Simulation summary

1. LiNpMo₂O₈ (C2): r2SCAN+U average volume per atom 13 Å³/atom
2. As₃Se₄ (R3̄m): r2SCAN+rVV10 average volume per atom 23 Å³/atom
3. LaAgSn₂Te₄ (P2/m): r2SCAN+rVV10 average volume per atom 32 Å³/atom
4. Al₂PuCmO₆ (Cm): r2SCAN average volume per atom 11 Å³/atom
5. ZrCu (Cm): r2SCAN average volume per atom 17 Å³/atom
6. Cs2PdI2Br4 (I4/mmm): r2SCAN+rVV10 average volume per atom 35 Å³/atom; vs experiment: volume = 36.38 Å³/atom (diffraction)
7. Sr₂OSe (P2₁/c): r2SCAN+rVV10 average volume per atom 24 Å³/atom
8. CsAlP₂SeS₆ (C2): r2SCAN+rVV10 average volume per atom 26 Å³/atom
9. CeS2 (Pnma): r2SCAN average volume per atom 23 Å³/atom; vs experiment: volume = 22.42 Å³/atom (diffraction)
10. Y3Co6Ge5 (Pmmn): r2SCAN average volume per atom 16 Å³/atom
11. h-MgO (P6₃/mmc): r2SCAN average volume per atom 11 Å³/atom; vs experiment: MgO (Fm-3m): volume = 9.44 Å³/atom (diffraction)
12. NpPu2N3 (Immm): r2SCAN average volume per atom 15 Å³/atom
13. LaZrIn₂ (Pmmm): r2SCAN average volume per atom 26 Å³/atom
14. VW₄Si₁₀ (I4/mmm): r2SCAN average volume per atom 13 Å³/atom
15. UFe₃B₂ (P6/mmm): r2SCAN average volume per atom 11 Å³/atom; vs experiment: volume = 11.04 Å³/atom (diffraction)
16. RaPoI (Immm): r2SCAN+rVV10 average volume per atom 48 Å³/atom
17. Ti₂IrPd₅ (Pbam): r2SCAN average volume per atom 15 Å³/atom
18. Mg₃MnRh₃ (R3̄m): r2SCAN average volume per atom 16 Å³/atom
19. CrV₂(PO₄)₃ (C2/c): r2SCAN+U average volume per atom 12 Å³/atom
20. C₈H₅NiS₅ (P2₁): r2SCAN+rVV10 average volume per atom 14 Å³/atom; vs experiment: volume = 14.36 Å³/atom (293 K, diffraction)
21. Ni₂InSn (Pmmn): r2SCAN average volume per atom 17 Å³/atom
22. Fe₁₅ZnAl₄ (P4/mmm): r2SCAN average volume per atom 12 Å³/atom
23. ScMg₂Pd₂Ga (Pmc2₁): r2SCAN average volume per atom 18 Å³/atom
24. Sr₂Pd₃AuBi₄ (P4̄m2): r2SCAN+rVV10 average volume per atom 26 Å³/atom